First-principles data

We ran r2SCAN+U shifted to the HSE06 gap on TlVF4 [P21/m, #11] and found that its direct absorption edge (α = 1 μm⁻¹) is 3.56 eV, its calculated absorption edge offset above Eg is 0.03 eV, its direct absorption edge (α = 10 μm⁻¹) is 6.33 eV, its α at 589 nm (direct transitions only) is 0.00 per μm and its ideal solar cell efficiency for a 0.5 μm thick absorber with direct absorption only is 0.3 %. When Zr3Pt [Pm-3n, #223] is calculated with r2SCAN meta-GGA, the calculated SOC-corrected band gap is 0.00 eV. When delafossite PdCrO2 is calculated with r2SCAN+U, the largest sphere-integrated spin magnetic moment is 2.39 μ_B. In the lab, it shows an ordered moment of 2.2 μB (delafossite, single crystal, for Cr, 2 K, single-crystal neutron diffraction). When Na2HfTe3 [C2/m, #12] is calculated with r2SCAN+rVV10, the CBM effective mass is 0.85 m0.